Calculated properties

| Formula | Space group | System | observed | Functional | Remark | Result |
|---|---|---|---|---|---|---|
| BrCl5Na6 | #10 | substitutional Pb impurity at the Na site (site 1 of 4), on 1 of 12 sublattice sites | - | HSE06@PBE | - | calculated width of the largest electronic gap close to E_F 3.861 eV; calculated E_gap (HOMO-LUMO) 1.376 eV; cell spin magnetic moment 1 μB; maximum spin magnetic moment on a single atom 0.211 μB |
| Pb3SSe2 | Immm | neutral Se vacancy, 30-atom cell, from the pure elements | - | PET-OMAD-S (machine-learned potential) | - | ΔE_f 2.2 eV |
| SnSi3C4 | P3m1 | As substituting for C (site 1 of 4), under -1.5% of biaxial strain in the (0001) plane (on the ordered crystal's own axes), 1 in 16 | - | PBEsol | - | calculated E_gap (HOMO-LUMO) 0.000 eV |
| MnNiP2S6 | #5 | two-dimensional structure, 2-layer-thick film | - | rev-vdW-DF2 | - | cleavage energy 0.3 J/m² |
| BaO6Sb2 | #162 | neutral Sb interstitial, periodic cell with 27 atoms | - | PBE | - | calculated width of the largest electronic gap close to E_F 0.820 eV; calculated E_gap (HOMO-LUMO) 0.058 eV |
| perovskite KO3Ta | - | - | a = 3.989 Å (cubic perovskite) | PBE | - | lattice parameter a 4.029 Å |
| AlC2CdTi4 | #187 | substitutional Fe impurity at the Al site, on 1 of 4 sublattice sites | - | PBEsol | - | average DOS within approximately ±0.4 eV of the Fermi level 0.668 states/eV per atom; degree of spin polarisation around E_F -5.73 %; cell spin magnetic moment 2.656 μB; maximum spin magnetic moment on a single atom 2.723 μB |
| Cu4PdZr3 | #229 | - | - | r2SCAN | doubtful: it includes the strain energy of another functional's geometry | heat of formation -0.1 eV/atom |